Calculated properties

Crystal, Symmetry, System, Theory, Remark, Result, measured
tetragonal PtNb, "P4/mmm, #123", -, DFT-r2SCAN, -, mean density of states in a window of roughly ±0.2 eV centred on EF 0.571 states/eV per atom; mean Fermi velocity ⟨vF⟩ 6.382 10⁵ m/s, -
cubic FeLaF6, "Fm-3m, #225", (110) in-plane biaxial strain of +1.6%, PET-OMat-S (machine-learned potential), without LO-TO splitting, highest Γ-point phonon frequency 575 1/cm, -
Sc2CuAl3, Cm, -, DFT-HSE06, -, mean density of states in a window of roughly ±0.2 eV centred on EF 0.554 states/eV per atom; Hill-averaged shear modulus GH 63.24 GPa; VRH-averaged elastic modulus E 153.0 GPa; Poisson's ratio (Voigt–Reuss–Hill average) 0.209; longitudinal wave velocity of the polycrystalline aggregate 6.870 km s⁻¹; transverse acoustic velocity vT in polycrystalline form 4.165 km s⁻¹, -
orthorhombic Mn2Ca3O5, "Immm, #71", -, DFT-r2SCAN, without LO-TO splitting, highest Γ-point phonon frequency 637 1/cm, -
hexagonal Ti3Zr3Si2P, "P-62m, #189", -, DFT-HSE06, -, mean atomic volume 17.0 Å3/atom, -
rock salt zinc(II) oxide, -, +0.75% [001] uniaxial strain, DFT (LDA), -, mean atomic volume 9.3 Å3/atom, "unstrained ZnO (P63mc): volume = 11.90 Å³/atom (298 K, diffraction)"
tetragonal NiCs2Br5, "I4mm, #107", -, SevenNet-l3i5 (machine-learned potential), -, enthalpy of formation -1.11 eV/atom, -
cubic BiSnCu, "F-43m, #216", 3 GPa, SG4, -, lowest optical phonon frequency at Γ (imaginary shown as negative) 103.5 1/cm, -
LiInGe2O6, R3, -, DFT-PBEsol, -, calculated electronic band gap 1.96 eV, -
Ga2PSb, R3m, +2.4% biaxial strain in the (0001) plane, optB88-vdW, -, mean atomic volume 26.1 Å3/atom, -
orthorhombic ordered Hf1.5Ti0.5Ge, "Fmm2, #42", -, DFT-PBEsol, -, mean atomic volume 18.1 Å3/atom, -
hexagonal InMn, "P6/mmm, #191", -2% [11-20] uniaxial strain, DFT (LDA), -, net spin moment 1.50 μB/atom, -
tetragonal TaKAs2, "I-42d, #122", -, PET-MAD-S 1.6 (machine-learned potential), -, enthalpy of formation -0.34 eV/atom, -
monoclinic Zn3LiTlO4, "Cm, #8", lattice fixed to that of TlLiCd3O4, DFT-PBEsol, without LO-TO splitting, highest Γ-point phonon frequency 482 1/cm, -
LaRh2Zn3, P6/mmm, -, DFT-r2SCAN, -, lowest optical phonon frequency at Γ (imaginary shown as negative) 85.60 1/cm, -
rock-salt CdS, Fm-3m, -0.5% uniaxial strain along [111], PBEsol+D3, -, "total energy per atom referenced to zero strain 0.150 meV/atom; uniaxial stress (+ tensile, − compressive) -0.479 GPa", -
rhombohedral ErKS2, "R-3m, #166", -, MS-PBEl, not the ground state, largest on-site spin moment 2.855 μB, -
monoclinic ReBa2H7, "Cm, #8", -, GLLB-SC, -, mh* (harmonic average over directions) 3.585 mₑ, -
tetragonal VSrNO2, "P4mm, #99", -, DFT-PBEsol, -, mean atomic volume 12.2 Å3/atom, -
Hf3ZrSe8, P2/m, -, DFT-r2SCAN, -, mean distance between the selenium site and the 3 closest atoms 2.666 angstrom, -
orthorhombic Al3AsSb2, "Imm2, #44", -, PBE0, -, calculated electronic band gap 2.38 eV, -
trigonal Sc3N2, "P-3m1, #164", -, WC, doubtful: it includes the strain energy of another functional's geometry, enthalpy of formation -1.70 eV/atom, -
cubic Pb3ZnTe4, "P-43m, #215", -, DFT-r2SCAN, -, mean atomic volume 42.5 Å3/atom, -
trigonal Al3Cu2Ag, "P-3m1, #164", -, HSE03+SOC, -, mean density of states in a window of roughly ±0.2 eV centred on EF 0.310 states/eV per atom, -
rhombohedral SnAuCu3Sc, "R3m, #160", -, PET-MAD-S 1.6 (machine-learned potential), -, enthalpy of formation -0.29 eV/atom, -
monoclinic titanium(IV) sulfide, "P2_1/c, #14", -, DFT-HSE06, -, calculated electronic band gap 0.88 eV, "TiS2 (C6 (CdI2 type), P-3m1): optical gap = 0.7 eV (298 K, near-stoichiometric, slightly Ti-rich)"
orthorhombic monocalcium aluminate, "Cmcm, #63", -, TASK, -, effective mass of electrons 0.77 mₑ, -
MnNiCu2, I4/mmm, on the lattice of MnPtCu2, DFT-PBEsol, -, net spin moment 1.07 μB/atom, -
MgSiSb2, Pna21, -, optB88-vdW, -, enthalpy of formation -0.06 eV/atom, -
orthorhombic BiHf2Zn2Sb, "Imma, #74", -, DFT-HSE06, -, calculated electronic band gap 0.00 eV, -
orthorhombic Ti2Hf2CN3, "Cmmm, #65", -, DFT-PBEsol, -, K0 273 GPa, -
tetragonal AlAg2Gd3, "P4/mmm, #123", -, DFT-PBEsol, -, a 3.596 angstrom; lattice parameter c 10.85 angstrom; mass density 8.459 g/cm^3; nearest-neighbor distance averaged over all atoms 3.112 angstrom; average nearest-neighbor distance around Gd (CN = 8) 3.120 angstrom, -